Crystal	Space group	System	Functional	Remark	Result	measured
δ-gallium selenide	P63mc, no. 186	-	rVV10	-	volume 26 Å³/atom	volume 24.41 Å³/atom (diffraction)
Cu6SnWSe8	F-43m, no. 216	-	r²SCAN	-	volume 23 Å³/atom	-
Sr6HfO8	Fm-3m, no. 225	-	r²SCAN	-	density 5.314 g/cc; average nearest-neighbor distance ⟨dNN⟩ 2.343 angstrom; lattice parameter along the a axis 10.13 angstrom; ⟨dNN⟩ (Hf site, 6-fold coordination) 2.125 angstrom	-
Sc3SbSe2	Immm, no. 71	at 0.5 GPa	r²SCAN	without LO-TO splitting	top zone-centre optical mode 276 cm⁻¹	-
AgCuGa2Te3S	Cm, no. 8	-	r²SCAN	-	lowest zone-center optical phonon frequency (negative if imaginary) 43.38 cm⁻¹	-
ordered In0.6Ga0.4As	Imm2, no. 44	-	r²SCAN	-	formation energy per atom -0.4 eV/atom	-
1T-tin diselenide	-	+1.5% uniaxial strain along [1-100]	HSE12	-	computed Eg^dir 2.029 eV	unstrained SnSe2 (P-3m1): smallest direct gap 1.62 eV (optical measurement)
TiWVC3	P3m1, no. 156	-	WC	-	computed energy band gap 0.0 eV	-
MgSn3	Pm-3m, no. 221	-	DFT-LDA	doubtful	density of states N(E) averaged over approximately EF ± 0.2 eV 0.513 states/eV per atom; avg. Fermi velocity vF 8.237 10⁵ m/s	-
Ti4ZnC2S	P-6m2, no. 187	-	HSE	-	formation energy per atom -1.0 eV/atom	-
Pb4HgS3Se2	R3m, no. 160	-	AM05	-	volume 26 Å³/atom	-
NbTaCr	Imma, no. 74	-	DFT-LDA	-	density of states N(E) averaged over approximately EF ± 0.2 eV 0.576 states/eV per atom	-
InGaAl4N6	Cm, no. 8	-	PET-OMat-S (machine-learned potential)	without LO-TO splitting	top zone-centre optical mode 754 cm⁻¹	-
In2Al2N3As	Pm, no. 6	-3% biaxial strain in the (001) plane	SOGGA	-	density of states N(E) averaged over approximately EF ± 0.2 eV 0.157 states/eV per atom; ΔE vs. the undeformed cell 18.66 meV per atom; ⟨σ∥⟩ (tension positive) -6.440 GPa	-
α-silver gallium oxide	R-3m, no. 166	at 5 GPa	M06-SX	-	computed Eg^dir 4.088 eV	AgGaO2 (β, cristobalite structure, Pna21) at ambient pressure: band gap 2.18 eV
Zr2AgAl	I4/mmm, no. 139	on the lattice of Zr2ZnAl	r²SCAN	doubtful	out-of-plane (c-axis) ρλ product 17.29 10⁻¹⁶ Ω m²	-